DFT results

hybrid DFT (HSE06) gives Zr4GaZnC2 (P-6m2) a wavenumber of the lowest-lying optical phonon at the Brillouin zone centre (negative if imaginary) of 55.02 cm⁻¹.
BEEF-vdW predicts that beta-KrF2 (P42/mnm) (at 1.5 GPa) has a wavenumber of the lowest-lying optical phonon at the Brillouin zone centre (negative if imaginary) of 36.84 cm⁻¹.
PET-MAD-S 1.6 (machine-learned potential) predicts that Cs2SeI4 (I4/mmm) (in the unit cell of Cs2TeI4) has a wavenumber of the lowest-lying optical phonon at the Brillouin zone centre (negative if imaginary) of 16.18 cm⁻¹.
EAM (force field) gives MoSi2-type Au2Al (I4/mmm) (+1% biaxial strain in the (001) plane, other dimensions held) a wavenumber of the lowest-lying optical phonon at the Brillouin zone centre (negative if imaginary) of 91.74 cm⁻¹.
DFT-PBEsol gives Ca3SiO (Imma) (-2% biaxial strain in the (001) plane) a wavenumber of the lowest-lying optical phonon at the Brillouin zone centre (negative if imaginary) of 28.12 cm⁻¹.
PET-MAD-S 1.6+D3(BJ) (machine-learned potential) predicts that the scandium gallium aluminum nitride ScGa2AlN4 (I-4) has a wavenumber of the lowest-lying optical phonon at the Brillouin zone centre (negative if imaginary) of 215.9 cm⁻¹.
DFT (r2SCAN) gives BaCa2SeO6 (R-3) (+1% biaxial strain in the (0001) plane) a wavenumber of the lowest-lying optical phonon at the Brillouin zone centre (negative if imaginary) of 89.29 cm⁻¹, a mean clamped-ion dielectric constant of 3.555, a static refractive index n(0) averaged over directions of 1.885 and a birefringence Δn (n_e − n_o) of -0.015.
DFT (r2SCAN) gives Sc4PSe3 (Pm-3m) (-1% biaxial strain in the (111) plane) a wavenumber of the lowest-lying optical phonon at the Brillouin zone centre (negative if imaginary) of 81.33 cm⁻¹.
hybrid DFT (HSE06) predicts that ZrIrZnIn intermetallic (F-43m) (uniaxial strain ∥ [110]: +2%, transverse dimensions constant) has a wavenumber of the lowest-lying optical phonon at the Brillouin zone centre (negative if imaginary) of 86.58 cm⁻¹.
optPBE-vdW gives BaLaS2F (P4/nmm) a wavenumber of the lowest-lying optical phonon at the Brillouin zone centre (negative if imaginary) of 12.10 cm⁻¹.
rev-vdW-DF2 predicts that 3R-MoSe2 (R3m) (-0.8% uniaxial strain along [0001]) has a wavenumber of the lowest-lying optical phonon at the Brillouin zone centre (negative if imaginary) of 165.5 cm⁻¹, an average lattice thermal conductivity at room temperature of 28.86 W/mK, a lattice thermal conductivity κ_⊥ (normal to c) at room temperature of 41.52 W/mK, a lattice thermal conductivity parallel to c (300 K) of 3.553 W/mK and an orientation-averaged phonon thermal conductivity at room temperature for isotopically pure material of 31.48 W/mK. As measured, unstrained MoSe2 (P63/mmc) has a thermal conductivity of 35 W/(m K) (in the basal plane, 295 K, time-domain thermoreflectance), a thermal conductivity of 30 W/(m K) (in the basal plane, 295 K, frequency-domain magneto-optical Kerr effect) and a thermal conductivity of 2.5 W/(m K) (along c, 295 K, time-domain thermoreflectance).
PET-OMat-S (machine-learned potential) predicts that LaYMo2B2N2 (P4mm) has a wavenumber of the lowest-lying optical phonon at the Brillouin zone centre (negative if imaginary) of 111.0 cm⁻¹.
DFT-PBEsol gives Mn2CoGa intermetallic (F-43m) (+3.6% equibiaxial strain in (001)) (remark: doubtful) a wavenumber of the lowest-lying optical phonon at the Brillouin zone centre (negative if imaginary) of 197.6 cm⁻¹.
hybrid DFT (HSE06) predicts that the lead cadmium sulfide Pb4CdS5 (R-3m) has a wavenumber of the lowest-lying optical phonon at the Brillouin zone centre (negative if imaginary) of 31.51 cm⁻¹.
BEEF-vdW gives AgGeP (R3m) a wavenumber of the lowest-lying optical phonon at the Brillouin zone centre (negative if imaginary) of 69.25 cm⁻¹.
DFT (LDA) predicts that the aluminum phosphide AlP (P4_2/mnm) (+3% biaxial (100) strain at constant perpendicular cell length) has a wavenumber of the lowest-lying optical phonon at the Brillouin zone centre (negative if imaginary) of 62.32 cm⁻¹, a mean clamped-ion dielectric constant of 8.222 and a static refractive index n(0) averaged over directions of 2.867. As measured, unstrained AlP (zinc-blende, F-43m) has an electronic permittivity of 7.5. As measured, unstrained AlP (zincblende, F-43m) has a refractive index of 3 (300 K).
r2SCAN+D3(BJ)-ATM predicts that the strontium mercury oxide SrHgO2 (P6_3/mmc) (in the unit cell of CaHgO2) has a wavenumber of the lowest-lying optical phonon at the Brillouin zone centre (negative if imaginary) of -52.87 cm⁻¹, a mean clamped-ion dielectric constant of 3.946, a static refractive index n(0) averaged over directions of 1.986 and a birefringence Δn (n_e − n_o) of 0.235.
PBEsol+D3 gives CsRbLi4BiSb (Pmm2) a wavenumber of the lowest-lying optical phonon at the Brillouin zone centre (negative if imaginary) of 37.62 cm⁻¹.
DFT (LDA) gives Y2C electride (+1.6% equibiaxial strain in (0001)) a wavenumber of the lowest-lying optical phonon at the Brillouin zone centre (negative if imaginary) of 133.5 cm⁻¹.
DFT-PBEsol gives AgCuHgSiSe4 (I-4) a wavenumber of the lowest-lying optical phonon at the Brillouin zone centre (negative if imaginary) of 24.81 cm⁻¹.
DFT (r2SCAN) predicts that the cesium gallium telluride CsGaTe2 (C2) has a wavenumber of the lowest-lying optical phonon at the Brillouin zone centre (negative if imaginary) of 19.27 cm⁻¹, a mean clamped-ion dielectric constant of 4.167 and a static refractive index n(0) averaged over directions of 2.041.
r2SCAN+D4 predicts that Rb2LaBiS4 (P2/m) has a wavenumber of the lowest-lying optical phonon at the Brillouin zone centre (negative if imaginary) of 12.84 cm⁻¹, a mean clamped-ion dielectric constant of 5.401 and a static refractive index n(0) averaged over directions of 2.324.
DFT (r2SCAN) predicts that SrNbNO2 (P4mm) (shear strain of +1.5% between the [100] and [001] directions) has a wavenumber of the lowest-lying optical phonon at the Brillouin zone centre (negative if imaginary) of 139.3 cm⁻¹, a mean clamped-ion dielectric constant of 4.943 and a static refractive index n(0) averaged over directions of 2.223.
MACE-MPA-0 (machine-learned potential) predicts that Pb2Sn2SeTe3 (R3m) has a wavenumber of the lowest-lying optical phonon at the Brillouin zone centre (negative if imaginary) of 28.96 cm⁻¹.